{"compound": "Hf₃ZrCN₃", "space_group": "Pmmm, No. 47", "method": "r²SCAN", "density of states N(E) averaged over approximately EF ± 0.2 eV [states/eV per atom]": 0.285}
{"compound": "NaGaIn₂Cl₆", "space_group": "R3̄, No. 148", "method": "PET-MAD-S 1.6 (machine-learned potential)", "volume [Å^3/atom]": 26}
{"compound": "r-boron nitride", "system": "at 2 GPa", "method": "HSE", "computed smallest direct gap [eV]": 6.142, "lab value": "BN (hexagonal (h-BN), P63/mmc): smallest direct gap = 6.45 eV (film, doped, 300 K, photocurrent excitation spectroscopy)"}
{"compound": "Mg₂AsN₃", "space_group": "Cmc2₁, No. 36", "method": "r²SCAN", "unit cell dimension a [angstrom]": 9.929, "b [angstrom]": 5.746, "lattice constant c [angstrom]": 5.036, "volumetric mass density [g/cm^3]": 3.827, "mean nearest-neighbour (NN) spacing [angstrom]": 1.875}
{"compound": "In₃NPAs", "space_group": "Imm2, No. 44", "method": "PET-OMAD-S (machine-learned potential)", "compression modulus [GPa]": 76}
{"compound": "ZrCuAl₂", "space_group": "P4/mmm, No. 123", "method": "SCAN+rVV10", "enthalpy of formation [eV/atom]": -0.5}
{"compound": "Zr₂SeS", "space_group": "Imma, No. 74", "method": "PET-OMAD-S (machine-learned potential)", "isotropic aggregate VS [km/s]": 2.633, "Debye characteristic temperature from elastic data [K]": 331.3}
{"compound": "Pt₂Au", "space_group": "Immm, No. 71", "method": "rSCAN", "volume [Å^3/atom]": 16}